zinc indium selenide [P-42m], under biaxial strain of -1% in the (001) plane by PET-OMat-S (machine-learned potential) => cell volume per atom 28 Å^3/atom; vs experimental value: unstrained ZnIn2Se4 (I-4): volume 26.60 Å³/atom (diffraction)
SrCr2C2 [I4/mmm], -0.5% biaxial strain in the (001) plane by PET-OMat-S (machine-learned potential) => cell volume per atom 14 Å^3/atom
Ag2Au2Br3Cl5 [P1] by rVV10 => cell volume per atom 26 Å^3/atom
ZrIrCu [Cmcm], at 10 gigapascals by r2SCAN+D3(BJ)-ATM+SOC => cell volume per atom 15 Å^3/atom
yttrium monoaluminate [P3m1], under biaxial strain of -2% in the (0001) plane by GGA-PBEsol => cell volume per atom 12 Å^3/atom; vs experimental value: unstrained YAlO3 (P63/mmc): volume 12.34 Å³/atom (diffraction)
InAl [Pmmn] by PET-OMat-S (machine-learned potential) (remark: doubtful: it relaxed to a cell whose proportions differ from the given one's by over 8%) => cell volume per atom 23 Å^3/atom
TaRuNiCu [Pmmm], under biaxial strain of -0.8% in the (001) plane by LDA => cell volume per atom 13 Å^3/atom
Ag2SiTeO6 [R3] by GGA-PBEsol => cell volume per atom 12 Å^3/atom
aluminium arsenide [P42/mnm] by PET-OMAD-S (machine-learned potential) => cell volume per atom 24 Å^3/atom; vs experimental value: AlAs (F-43m): volume 22.67 Å³/atom (diffraction)
Be2ZnSe3 [Cc], +1.2% biaxial strain in the (001) plane by GGA-PBEsol => cell volume per atom 19 Å^3/atom
ZrWCoSi2 [I-4m2], under biaxial strain of +1.5% in the (110) plane by GGA-PBEsol => cell volume per atom 15 Å^3/atom
FePb [P6/mmm] by GGA-PBEsol => cell volume per atom 19 Å^3/atom
CuBiW2O8 [P1], under biaxial strain of -1% in the (001) plane by GGA-PBEsol => cell volume per atom 13 Å^3/atom; vs experimental value: unstrained CuBiW2O8 (P1): volume 13.12 Å³/atom (diffraction)
InN [F-43m] by GFN1-xTB (tight binding) => cell volume per atom 17 Å^3/atom; vs experimental value: InN (P63mc): volume 15.39 Å³/atom (diffraction)
half-Heusler MgPtSb, under biaxial strain of +0.5% in the (110) plane by PET-OMat-S (machine-learned potential) => cell volume per atom 22 Å^3/atom
CaCd2Zn2S5 [R3m] by r²SCAN => cell volume per atom 24 Å^3/atom
MgCd2S2Se [Imm2], at 3 gigapascals by PBEsol+D3(BJ) => cell volume per atom 23 Å^3/atom
AlBNP [Pmm2], -2.4% uniaxial strain along [001] by r²SCAN => cell volume per atom 11 Å^3/atom
HfPt2S2Se4 [Cm] by optB88-vdW => cell volume per atom 22 Å^3/atom
rock-salt thallium monoiodide by SOGGA => cell volume per atom 40 Å^3/atom; vs experimental value: TlI (Pm-3m): volume 36.99 Å³/atom (diffraction)
Pb4ZnTeSe4 [I4/m] by r²SCAN => cell volume per atom 29 Å^3/atom
LaYCu2O4 [P-3m1] by BLYP => cell volume per atom 18 Å^3/atom
ZrNbV4 [F-43m], uniaxial strain ε = -1% along [111] by GGA-PBEsol => cell volume per atom 15 Å^3/atom
Na2InAlSe2S2 [C2] by r2SCAN+SOC => cell volume per atom 26 Å^3/atom